{"formula": "Ge3SSeTe", "sg": "Cm", "case": "(010) surface, 4.0 Å film", "xc": "DFT-LDA", "valence band maximum below the vacuum level [eV]": 5.0}
{"formula": "BiCuSeO", "sg": "#129", "case": "(100)-oriented surface, 7.9 Å film", "xc": "GGA-PBEsol", "valence band maximum below the vacuum level [eV]": 4.1}
{"formula": "ordered GeS0.5Se0.5", "sg": "#26", "case": "ultrathin sheet, 1 layer", "xc": "HSE06@PBE", "valence band maximum below the vacuum level [eV]": 4.8, "experiment": "GeS0.5Se0.5 (alloy, Pnma): ionisation energy = 5.6 eV (XPS)"}
{"formula": "MgSiO3", "case": "(001) film, about 7 Å thick", "xc": "vdW-DF-C09", "valence band maximum below the vacuum level [eV]": 6.7}
{"formula": "BiTeCl", "sg": "#186", "case": "ultrathin sheet, 3 layers", "xc": "PBE+D3(BJ)", "remark": "doubtful", "valence band maximum below the vacuum level [eV]": 6.8}
{"formula": "mohite (Cu2SnS3)", "case": "(010)-oriented surface, 11.3 Å film", "xc": "GGA-PBE", "valence band maximum below the vacuum level [eV]": 4.8, "experiment": "Cu2SnS3 (Cc): ionisation energy = 5.18 eV (powder, photoemission yield spectroscopy)"}
{"formula": "CdZnCl4", "sg": "C2/m", "case": "sheet, 1 layer", "xc": "PBE+D3(BJ)", "valence band maximum below the vacuum level [eV]": 7.8}
{"formula": "cerussite (PbCO3)", "sg": "Pnma", "case": "(001) surface, 8.6 Å film", "xc": "GGA-PBE", "valence band maximum below the vacuum level [eV]": 5.9}